Simulation summary

Q: What does r²SCAN give for antifluorite Na2Se (spin polarization neglected)?
A: The E_form is -1.27 eV atom⁻¹.
As measured, Na2Se (Fm-3m) has a formation enthalpy of -342 kJ/mol, or -1.18 eV/atom (298 K, thermochemical tables).

Q: What does HSE06 give for RaB3O5Cl [#113]?
A: The computed min. direct gap is 5.60 eV.

Q: What does r²SCAN give for Ca3BaSi2O8 [#11]?
A: The computed E_gap is 4.38 eV.

Task: estimate the r2SCAN+U result for MnNaO3 [#148].
Answer: V/N 11.2 Å³ per atom

Q: What does r2SCAN+rVV10 give for B1 PbSe?
A: The shear modulus of elasticity is 31 GPa and the Young's modulus is 77 GPa.
Experimentally, it has a shear modulus of 26.2 GPa (isotropic average of measured elastic constants) and a Young's modulus of 64.3 GPa (polycrystal, resonant ultrasound spectroscopy).

Task: estimate the r2SCAN+rVV10 result for KSc(CO3)2 [R-3].
Answer: bulk modulus K 57 GPa

Q: What does PBE give for Ir2CeB2 [#70]?
A: The density is 12.03 g cm⁻³, the ΔE vs. competing phases is -21 meV atom⁻¹, the crystal binding energy relative to isolated atoms is 7.02 eV atom⁻¹ and the total DOS at the Fermi energy is 1.14 per eV per atom.

Q: What does r²SCAN give for WIrPt [Pnma]?
A: The V/N is 14.9 Å³ per atom.

Q: What does r2SCAN+rVV10 give for cubic antiperovskite K3OI?
A: The density is 2.99 g cm⁻³, the ΔE vs. competing phases is -4 meV atom⁻¹ and the crystal binding energy relative to isolated atoms is 2.85 eV atom⁻¹.

Task: estimate the r²SCAN result for PdCaAs [#187] (spin polarization neglected).
Answer: density 5.78 g cm⁻³, crystal binding energy relative to isolated atoms 4.08 eV atom⁻¹ and total DOS at the Fermi energy 0.424 per eV per atom

Task: estimate the PBE against the same mixture result for Ni2Nb3Si [#227] (compare: mixture).
Answer: formation energy from competing phases (GGA-PBE) 54 meV atom⁻¹

Q: What does PBE give for ThNiSn [F-43m]?
A: The net magnetization is 0.00 μB per atom.